Computed values

Mg2Si2AsP3 (C2, #5), V(As) center / r²SCAN with HSE06 band edges / acceptor ionization energy (−/0) 1.30 eV / (−/0) charge transition level below the CBM 0.63 eV
rhombohedral graphite (carbon) (R-3m, #166), neutral V(C) center, μ_C at the C-rich limit / r²SCAN+rVV10 / ΔE_f 8.35 eV; vs measured: C (graphite, P63/mmc): vacancy formation energy = 7 eV
Y11In6Ge4 (110) surface (I4/mmm, #139), Y4In6Ge2 termination above Y4In / r2SCAN / work function Φ 3.87 eV
Ca3AsN (Pnma) / r2SCAN / volume 21.3 Å^3/atom; vs measured: volume = 21.45 Å³/atom (diffraction)
cubic Sc2O3 (Ia-3), Mg on Sc's site next to a vacancy of O / HSE06 / total magnetic moment in charge state +1 0 Bohr magnetons / total magnetic moment in charge state 0 1 Bohr magnetons / total magnetic moment in charge state -1 0 Bohr magnetons
Sr2BiScO6 (P21/c), interstitial H, in the growth that favours it most / r²SCAN with HSE06 band edges (remark: further charges may be stable) / defect formation energy ΔH_D,q (q = +1, E_F = E_V) -1.43 eV / defect formation energy ΔH_D,q (q = -1, E_F = E_V) 4.42 eV
AgInCr4Se8 (100) surface (F-43m, #216), a half-occupied layer of Ag termination above 2 Se, from the bulk band edges / HSE06 / VBM depth below vacuum 5.68 eV
Co2VSn (100) surface (Fm-3m, #225), a half-occupied layer of Co termination above VSn / r2SCAN / work function Φ 4.28 eV